Task: estimate the hybrid DFT (HSE06) result for rhombohedral Ag4Ru (R-3m) (at the lattice parameters of RuPt4) (remark: doubtful).
Answer: net moment 0.28 μB per atom

Q: What does PBEsol+U give for monoclinic nickel(II) metaphosphate (C2/m)?
A: The net moment is 0.22 μB per atom.

Q: What does SOGGA give for orthorhombic O3VZn (Cmcm)?
A: The net moment is 0.20 μB per atom.

Task: estimate the PBEsol+SOC result for Mn2FeZn (P4/mmm).
Answer: net moment 1.49 μB per atom

Task: estimate the DD-r²SCANH result for tetragonal manganese monoselenide (I-4m2).
Answer: net moment 0.00 μB per atom

Task: estimate the AM05 result for rhombohedral BeMn3Se4 (R3m) (remark: not the ground state).
Answer: net moment 1.87 μB per atom

Task: estimate the DFT (PBEsol) result for CoFe7 (Fm-3m) (remark: doubtful).
Answer: net moment 0.31 μB per atom

Q: What does RS-DDH give for trigonal BaBr6NiZn (P312)?
A: The net moment is 0.22 μB per atom.

Q: What does PBEsol+SOC give for tetragonal CaO4Os (I4_1/a)?
A: The net moment is 0.00 μB per atom.

Q: What does AM05 give for quaternary Heusler CoMnNiSn (under biaxial strain of +1% in the (001) plane)?
A: The net moment is 1.18 μB per atom.
In experiments on unstrained CoMnNiSn (F-43m), the saturation moment per atom is 1.2 μB (5 K, magnetisation isotherm to 50 kOe).

Task: estimate the SCAN+rVV10 result for NbCoGa2 (P4/mmm) (-3% uniaxial strain along [100]).
Answer: net moment 0.17 μB per atom

Q: What does DFT (PBEsol) give for tetragonal Co2Cu2NiPt (P4/mmm) (under biaxial strain of +1% in the (001) plane)?
A: The net moment is 0.68 μB per atom.

Q: What does r²SCAN+SOC give for cubic AgNi3 (Pm-3m) (at the lattice parameters of Ni3In)?
A: The net moment is 0.45 μB per atom.

Q: What does optB88-vdW give for cubic CuPdTiY (F-43m)?
A: The net moment is 0.24 μB per atom.

Task: estimate the DFT (r2SCAN) result for MnCu2Sb (Fm-3m).
Answer: net moment 1.04 μB per atom

Task: estimate the optB88-vdW result for tetragonal Ag2CuRh (P4mm).
Answer: net moment 0.00 μB per atom

Task: estimate the hybrid DFT (HSE06) result for tetragonal Ag2AuMnS4 (I-42m) (+1% biaxial strain in (001), no Poisson relaxation).
Answer: net moment 0.25 μB per atom

Task: estimate the DFT (r2SCAN) result for cubic CuInNbNi (F-43m) (at the lattice parameters of HfNiCuIn).
Answer: net moment 0.00 μB per atom

Task: estimate the r²SCAN+SOC result for tetragonal diiron arsenide (P4/nmm).
Answer: net moment 1.82 μB per atom

Q: What does DFT (r2SCAN) give for cubic Cr2FeMo (Fm-3m) (at the lattice parameters of V2MoFe) (remark: doubtful)?
A: The net moment is 0.44 μB per atom.

Q: What does DFT (PBEsol) give for CoPt2Sn (P4/mmm) (on the lattice of RhPt2Sn)?
A: The net moment is 0.27 μB per atom.

Task: estimate the TASK result for tetragonal Co2RuW (I-4m2).
Answer: net moment 0.73 μB per atom

Q: What does hybrid DFT (HSE06) give for orthorhombic BaEuGe6Ir2 (Amm2)?
A: The net moment is 0.69 μB per atom.

Task: estimate the DFT (PBEsol) result for Fe2NiSi (F-43m).
Answer: net moment 1.13 μB per atom
In experiments on it, the saturation moment per atom is 1.025 μB (inverse Heusler, Hg2CuTi type, SQUID magnetometry).